Comparing methods with experiment: shear modulus

trigonal Te. Measurements give 16.7 GPa (A8) and 16 GPa (trigonal). Calculations give 11.36 GPa with r²SCAN, 25.05 GPa with LDA, 27.74 GPa with PBEsol+D4, 14.75 GPa with PBE and 23.51 GPa with PBEsol.

Fe2SiO4 spinel. Measurements give 73.6 GPa (ultrasonic interferometry). Calculations give 66 GPa with r2SCAN+U.

naquite (FeSi). In the lab it is 116.5 GPa (ultrasonic interferometry with synchrotron X-rays). Calculations give 158 GPa with LDA, 122 GPa with HSE06, 29.95 GPa with CHGNet 0.3.0 (machine-learned potential), 150.3 GPa with PBEsol and 139.5 GPa with PBE.

Ti3SiC2 (P63/mmc). Experiment gives 139 GPa and 133 GPa (approximate value). Calculations give 162 GPa with PBE0, 148 GPa with r²SCAN, 159 GPa with HSE06, 150.6 GPa with PBEsol and 155 GPa with LDA.